First-principles data

1. La4Ti3O12 in #148, under 6 GPa: DFT-HSE06 calculated smallest valence-to-conduction band gap at the same k-point 4.616 eV [observed: La4Ti3O12 (R-3) at ambient pressure: band gap 3.9 eV (powder, diffuse reflectance)]
2. Hf2SnSSe5 in #156, (0001) biaxial strain, ε_∥ = +2%, ε_⊥ = 0: MGGAC calculated smallest valence-to-conduction band gap at the same k-point 1.974 eV
3. LuTaSe4 in #13: DFT-r2SCAN calculated smallest valence-to-conduction band gap at the same k-point 0.853 eV
4. SrAg2GeS3Se in P21: B1WC calculated smallest valence-to-conduction band gap at the same k-point 1.281 eV
5. Bi6O8S in R-3, at 2.5 GPa: DFT-PBEsol calculated smallest valence-to-conduction band gap at the same k-point 1.923 eV
6. Ag2MgC2O6 in #148, constrained to the Na2MgC2O6 lattice: DFT (LDA) calculated smallest valence-to-conduction band gap at the same k-point 1.577 eV
7. MgZn5Te6 in #156: MN15 calculated smallest valence-to-conduction band gap at the same k-point 3.286 eV
8. C4H7BrINSe2 in #9: DFT-HSE06 calculated smallest valence-to-conduction band gap at the same k-point 3.400 eV
9. Bi2AlS4I in #12, -2% (001) biaxial strain: AM05 calculated smallest valence-to-conduction band gap at the same k-point 1.138 eV
10. CdZn5S4Te2 in #146: DFT-HSE06 calculated smallest valence-to-conduction band gap at the same k-point 2.158 eV
11. ZnScAlTe4 in I-4: DFT-HSE06 calculated smallest valence-to-conduction band gap at the same k-point 2.629 eV
12. ZrSn3Se8 in P-3m1, +3.38% shear strain between [11-20] and [0001]: DFT (LDA) calculated smallest valence-to-conduction band gap at the same k-point 0.251 eV
13. Cd5Be3S7Te in Cm: DFT-HSE06 calculated smallest valence-to-conduction band gap at the same k-point 2.360 eV, median photon energy of the optical transitions 7.059 eV
14. ordered Hf0.125Ti0.875O2 in #1, -1% uniaxial strain parallel to [001]: GW (G0W0@r2SCAN) calculated smallest valence-to-conduction band gap at the same k-point 3.864 eV
15. C6Br8O4 in #2, under 3 GPa: BEEF-vdW calculated smallest valence-to-conduction band gap at the same k-point 1.931 eV
16. CsHgN3O6 in R3, -4.5% biaxial strain in the (0001) plane: PBEsol+D3(BJ) calculated smallest valence-to-conduction band gap at the same k-point 2.111 eV
17. C18Br6 in #43, under 4.5 GPa: vdW-DF2 calculated smallest valence-to-conduction band gap at the same k-point 1.335 eV
18. BSb in P42/mnm, +2.4% shear strain between [110] and [001]: SOGGA11-X calculated smallest valence-to-conduction band gap at the same k-point 2.949 eV
19. C2N4O4S3 in #15: rVV10 calculated smallest valence-to-conduction band gap at the same k-point 1.549 eV
20. magnesium tantalate (MgTa2O6) in #136, under uniaxial strain of +3% in the [110] direction, other dimensions fixed: BLYP calculated smallest valence-to-conduction band gap at the same k-point 2.896 eV [observed: MgTa2O6 (P42/mnm): optical gap 4.28 eV (at an unstated temperature, from the absorption edge in transmission, on a single crystal)]
21. 3R-InAgO2, shear strain of +3.38% between the [1-100] and [11-20] directions: DFT-HSE06 calculated smallest valence-to-conduction band gap at the same k-point 2.507 eV, E_strained − E_unstrained 2.950 meV/atom, shear stress 1.839 GPa [observed: unstrained InAgO2 (3-layer polytype, R-3m): smallest direct gap 3.0 eV (powder, diffuse reflectance)]
22. IrSbP in #14, (001) biaxial strain, ε_∥ = +1.6%, ε_⊥ = 0: DFT-r2SCAN calculated smallest valence-to-conduction band gap at the same k-point 1.043 eV
23. La2ScAlO6 in #148: HSE12s calculated smallest valence-to-conduction band gap at the same k-point 6.366 eV, median photon energy of the optical transitions 10.52 eV
24. NaCdF3 in #161, +1% uniaxial strain parallel to [11-20]: DFT (LDA) calculated smallest valence-to-conduction band gap at the same k-point 3.168 eV
25. Zn3SSeTe in #44, +1.5% uniaxial strain parallel to [010]: HSE06@PBE calculated smallest valence-to-conduction band gap at the same k-point 1.942 eV
26. Ba3Bi4O9 in #155: evGW0@r2SCAN calculated smallest valence-to-conduction band gap at the same k-point 2.489 eV
27. CuNbO3 in #148: DFT (LDA) calculated smallest valence-to-conduction band gap at the same k-point 1.071 eV [observed: CuNbO3 (C2/m): smallest direct gap 2.09 eV (powder, diffuse reflectance)]
28. CaTiF6 in Fm-3m, -1% biaxial strain in the (001) plane: r2SCANh calculated smallest valence-to-conduction band gap at the same k-point 6.588 eV
29. SnCl3Br in #31, under 1 GPa: PBEsol+D3(BJ) calculated smallest valence-to-conduction band gap at the same k-point 2.914 eV
30. Ga2Al4P3Sb3 in #115: N12-SX calculated smallest valence-to-conduction band gap at the same k-point 1.239 eV
31. Ag3P11 in Cm, -3% biaxial strain in the (001) plane: DFT-r2SCAN calculated smallest valence-to-conduction band gap at the same k-point 1.350 eV
32. GaBiS in C2/m, +0.5% biaxial strain in the (100) plane: optB88-vdW calculated smallest valence-to-conduction band gap at the same k-point 0.206 eV